hexagonal LiS (dilithium disulfide) (space group P63/mmc) by HSE (remark: doubtful: it includes the strain energy of another functional's geometry) → E_f -1.01 eV atom⁻¹
trigonal Ni7Pt2 (space group P-31m) by EAM (force field) → mean atomic volume 11.5 Å^3/atom
trigonal Co3Pt2Ni (space group P3m1) by optB86b-vdW → net magnetic moment μ 1.07 Bohr magnetons per atom
Mg4Pd3Cu (space group R-3m) by HSE → E_f -0.67 eV atom⁻¹
trigonal In3AlNAs3 (space group P3m1), +2.4% biaxial strain in the (0001) plane, other dimensions held by r2SCANh → calculated band-gap energy 0.22 eV
tetragonal TaMn2Ga (space group P4/mmm), +3.6% biaxial strain in the (001) plane, other dimensions held by DFT-LDA → orbital magnetic moment of the most magnetic element 0.061 μ_B, energy relative to the unstrained structure 47.65 meV/atom, avg. in-plane stress (+ = tension) 15.87 GPa
monoclinic Ba2Li2HfS5 (space group C2/m) by r²SCAN → mean atomic volume 23.4 Å^3/atom
monoclinic ordered Zr2Te2.5S0.5 (space group C2/m) by PET-MAD-S 1.6 (machine-learned potential) → mean atomic volume 27.0 Å^3/atom
Ba3SnO5 (space group P-43m), on the lattice of Ba3GeO5 by OFR2 → CBM effective mass 0.45 mₑ
In4GaAs3Sb2 (space group Imm2) by GGA-PBEsol → calculated band-gap energy 0.00 eV
hexagonal Hf3Zr3GeSi2 (space group P-62m) by r²SCAN (remark: doubtful) → density of states within about 0.2 eV of the Fermi energy 0.480 states/eV per atom
monoclinic Ba4AlInSn2P2 (space group Pm) by GGA-PBEsol → ρ_calc 4.782 g/cc, average nearest-neighbor distance ⟨dNN⟩ 2.750 Å, a 7.945 Å, b-axis lattice constant 4.635 Å, cell parameter along the c axis 9.733 Å, β angle of the conventional unit cell 106.4 degrees
tetragonal Al4Ni3Ag (space group P-4m2), -0.8% uniaxial strain along [001] by HSE → calculated band-gap energy 0.00 eV
orthorhombic WAlO4 (space group Pmmm) by PET-OMAD-S (machine-learned potential) → mean atomic volume 10.2 Å^3/atom; vs observed: WAlO4 (C2/m): volume 9.78 Å³/atom (diffraction)
monoclinic Ti6CSe2 (space group C2/m) by GGA-PBEsol → calculated band-gap energy 0.00 eV
SiGe7 (space group P-4m2), -3% uniaxial strain along [001] by Tersoff (force field) → mean atomic volume 22.0 Å^3/atom
γ′-TaCo3 by GGA-PBEsol → ρ_calc 12.87 g/cc, average nearest-neighbor distance ⟨dNN⟩ 2.537 Å, a 3.587 Å, mean distance d_avg of the 12 nearest atoms from the Ta site 2.537 Å; vs observed: density 12.25 g/cm³ (α, Cu3Au type, X-ray density, metastable phase, X-ray diffraction), a = 3.67 Å (diffraction)
orthorhombic ordered Ba0.75Sr0.25O (space group Cmmm) by r²SCAN → mean atomic volume 20.3 Å^3/atom
monoclinic Mg2Pt10As3P (space group C2) by GGA-PBEsol → E_f -0.33 eV atom⁻¹
orthorhombic BaTi2O5 (BT2) (space group Pnma), +0.8% uniaxial strain along [010] by SOGGA11 → calculated band-gap energy 2.95 eV; vs observed: unstrained BaTi2O5 (C2): band gap 3.4 eV (single crystal, optical absorption edge)
Zr4Ir2Co (space group R-3m), at 8 GPa by GGA-PBEsol → mean atomic volume 17.9 Å^3/atom
tetragonal Zr3NbFe2 (space group P4/mmm) by SevenNet-0 (machine-learned potential) → E_f -0.05 eV atom⁻¹
tetragonal MoB (molybdenum monoboride) (space group I41/amd), +3% uniaxial strain along [001], other dimensions held by HSE → density of states within about 0.2 eV of the Fermi energy 0.273 states/eV per atom, energy relative to the unstrained structure 16.21 meV/atom, σ (uniaxial, tension positive) 16.47 GPa
Cd4SnO5 (space group I4/mmm) by GGA-PBEsol → mean atomic volume 13.6 Å^3/atom
B3 magnesium selenide, +3% biaxial strain in the (001) plane, other dimensions held by GGA-PBEsol → optical absorption threshold at 10 per micron 3.543 eV, reflectivity at 589 nm 18.43 %, 589 nm refractive index 2.505, imaginary refractive index (589 nm) 0.003, 193 nm refractive index 2.262, imaginary refractive index (193 nm) 1.764; vs observed: unstrained MgSe (rock salt, Fm-3m): refractive index 2.44 (at 589 nm)
ErZrCo2 (space group Fm-3m), -3% biaxial strain in the (110) plane by r²SCAN → net magnetic moment μ 1.06 Bohr magnetons per atom
hexagonal HfSSe (space group P63mc) by r2SCAN+rVV10 → CBM effective mass 0.59 mₑ
rock-salt SnS (space group Fm-3m), at 1.5 GPa by DFT-LDA → mean atomic volume 22.5 Å^3/atom; vs observed: SnS (Fm-3m) at ambient pressure: volume 24.39 Å³/atom (diffraction)
FeSn2 (space group Fddd) by GGA-PBEsol → B0 85 GPa
antifluorite rubidium(I) oxide (space group Fm-3m), at 0.5 GPa by DFT-LDA → calculated minimum vertical band gap 1.994 eV
CaPb2S3 (space group P-3m1) by GGA-PBEsol → Debye temperature derived from elastic moduli 266.2 K
tetragonal Pd5Cu3 (space group P4/mmm), +2.25% shear strain between [100] and [001] by HSE → calculated band-gap energy 0.00 eV